First-principles data

(110)-oriented Mg<sub>2</sub>PtSn surface in P4/mmm, tetragonal, thickness t = 4.4 Å | DFT-PBEsol (remark: doubtful) | electronic DOS in a window of about ±0.2 eV centered on the Fermi energy 0.338 states/eV per atom
Sr<sub>3</sub>Sn<sub>2</sub>O<sub>7</sub> in Cmcm, orthorhombic, potassium substitutional on strontium (5-fold site), 1 of 12 replaced | r2SCAN+D3(BJ) | total spin magnetic moment of the cell 1 Bohr magnetons | highest spin magnetic moment among all atomic sites 0.105 Bohr magnetons
Si9C in I-4, neutral H interstitial, 30-atom cell, Si-rich | mBEEF (remark: doubtful: it includes the strain energy of another functional's geometry) | formation energy 1.83 eV
HfZrTi2S8, Sn substituting for Ti in a sheet, 1 in 6 | DFT-PBEsol | substitution energy E<sub>sub</sub> 3.20 eV
Mg<sub>3</sub>La<sub>3</sub>PdAu<sub>2</sub> in P31m, trigonal | hybrid DFT (HSE06) | electronic DOS in a window of about ±0.4 eV centered on the Fermi energy 0.723 states/eV per atom
SrAlGa<sub>5</sub> in P4mm, tetragonal | optB88-vdW | electronic DOS in a window of about ±0.4 eV centered on the Fermi energy 0.314 states/eV per atom
In2Te3 in R-3c, (10-11) surface, 6.1 Å film | DFT (r2SCAN) | calculated minimum direct energy gap 1.079 eV [measured: bulk In2Te3 (F-43m): smallest direct gap 1.14 eV (298 K)]
In4AlAs3Sb2 in Cm, (010) surface, 8.7 Å film | HSE12 | ionization energy 5.37 eV
hexagonal Ti<sub>5</sub>Si<sub>3</sub>, bismuth substitutional on titanium (8-fold site), 1 of 30 replaced | hybrid DFT (HSE06) | electronic DOS in a window of about ±0.4 eV centered on the Fermi energy 0.458 states/eV per atom
AgBiSnS<sub>4</sub> in Imma, orthorhombic, silicon substitutional on tin, 1 of 4 replaced | DFT (r2SCAN) | unit-cell edge length a 7.638 angstrom | cell length b 7.885 angstrom | c-axis lattice parameter 11.15 angstrom | avg. dopant–NN distance (6 neighbors) 2.385 angstrom | ΔV/V (per-atom volumes) -2.627 %
Lu<sub>5</sub>Ir<sub>2</sub> in C2/c, monoclinic | PET-MAD-S 1.6 (machine-learned potential) | V/N 24.0 Å3/atom [measured: volume 23.72 Å³/atom (diffraction)]
Pd2In3 in P-3m1, V substituting for In (6-fold site), 1 in 18 | DFT-PBEsol (remark: doubtful) | substitution energy E<sub>sub</sub> 1.73 eV
HfSeHBr in R3m | r2SCAN+D3(BJ) | E<sub>form</sub> -1.35 eV per atom
NbMoSn<sub>2</sub>S<sub>8</sub> in Pmm2, orthorhombic | LAK | electronic DOS in a window of about ±0.4 eV centered on the Fermi energy 0.329 states/eV per atom
Ni<sub>2</sub>InSn in Pmm2, orthorhombic, neutral tin monovacancy (site 2 of 3), 24-site supercell | DFT-PBEsol | electronic DOS in a window of about ±0.4 eV centered on the Fermi energy 0.549 states/eV per atom
Mn5FeCo6 in Cmmm, (010) surface, 17.9 Å film | DFT (r2SCAN) | mean nearest-neighbor separation 2.449 angstrom | z<sub>max</sub> − z<sub>min</sub> of the slab's atomic positions 16.16 angstrom | shortest interatomic distance 2.432 angstrom
ordered Ta<sub>0.5</sub>Nb<sub>0.5</sub>V<sub>5</sub> in C2/m, monoclinic | PBEsol+DMFT | maximum dynamically screened moment of a d shell in the paramagnetic state 0.368 Bohr magnetons | maximum instantaneous local moment of a d shell 1.914 Bohr magnetons | QP mass enhancement 1.313
(11-20)-oriented Y<sub>3</sub>AsS<sub>2</sub> surface in P-3m1, trigonal, thickness t = 3.9 Å | hybrid DFT (HSE06) | work function 2.70 eV
ordered CdSnP<sub>0.5</sub>Sb<sub>1.5</sub> in C2, monoclinic, indium substitutional on tin, 1 of 8 replaced | DFT (r2SCAN) | substitution energy E<sub>sub</sub> -0.05 eV
MoReS<sub>3</sub>Se in P2/m, monoclinic, ultrathin sheet, number of layers: 2 | v2-sregTM | electronic DOS in a window of about ±0.2 eV centered on the Fermi energy 0.518 states/eV per atom
Ba<sub>4</sub>Cu<sub>3</sub>O<sub>6</sub>Se in Im-3m, cubic, neutral selenium on the copper site, 28-atom simulation cell, with respect to the elemental phases | r2SCAN+D3(BJ)-ATM | formation energy 1.03 eV
SrCaAuAsO<sub>6</sub> in Cm, monoclinic | DFT (LDA) (remark: doubtful: it includes the strain energy of another functional's geometry) | energy of mixing ΔE<sub>mix</sub> (reference states: Sr<sub>2</sub>AuAsO<sub>6</sub> and Ca<sub>2</sub>AuAsO<sub>6</sub>, both in space group C2/m) 9.361 meV per atom
(010)-oriented ZrWMoN<sub>2</sub> surface in Cc, monoclinic, thickness t = 10.4 Å | DFT (r2SCAN) | work function 3.26 eV
ordered Ge<sub>3.5</sub>Si<sub>1.5</sub>C<sub>2</sub> in Cm, monoclinic, neutral germanium monovacancy (site 3 of 7), 42-site supercell | MS-PBEl | electronic DOS in a window of about ±0.4 eV centered on the Fermi energy 0.200 states/eV per atom
(11-20)-oriented Ti<sub>2</sub>RhNiSb<sub>2</sub> surface in R3m, rhombohedral, thickness t = 8.4 Å | DFT (LDA) (remark: doubtful: it includes the strain energy of another functional's geometry) | γ<sub>surf</sub> 1.66 J/m^2
Ni<sub>2</sub>B in I4/mcm, tetragonal, aluminum substitutional on boron, 12.5% Al-doped | AM05 | electronic DOS in a window of about ±0.4 eV centered on the Fermi energy 0.677 states/eV per atom
Cr4Al, (110) film, about 9 Å thick ({310} on the underlying cubic axes), with V for the outermost Cr | hybrid DFT (HSE06) | work function 3.85 eV
Ru3CuAl2 in P-3m1, (10-10) surface, 3.6 Å film | r2SCAN+D3(BJ)-ATM (remark: doubtful: it includes the strain energy of another functional's geometry) | γ<sub>surf</sub> 2.78 J/m^2
(010)-oriented SrSbO<sub>2</sub>Cl surface in P2<sub>1</sub>/m, monoclinic, thickness t = 4.2 Å | HSEsol | calculated minimum direct energy gap 3.884 eV
(010)-oriented TiMoAl<sub>2</sub> surface in Imm2, orthorhombic, thickness t = 10.5 Å | mBEEF | electronic DOS in a window of about ±0.2 eV centered on the Fermi energy 0.666 states/eV per atom
BaZnO<sub>2</sub> in Cmcm, orthorhombic | DFT-PBEsol | isotropic shear modulus μ (Hill approximation) 47.57 GPa | Hill-averaged Young's modulus 123.3 GPa | VRH Poisson's ratio 0.296 | aggregate compressional wave velocity V<sub>P</sub> 5.054 km/s | aggregate shear-wave velocity V<sub>S</sub> 2.718 km/s | Debye temperature (elastic) 365.3 K
Ga<sub>4</sub>Al<sub>2</sub>N<sub>5</sub>P in Cm, monoclinic, neutral nitrogen monovacancy (site 4 of 5), 36-site supercell | hybrid DFT (HSE06) | calculated max. energy gap near E<sub>F</sub> 0.881 eV | calculated occupied-unoccupied gap 0.000 eV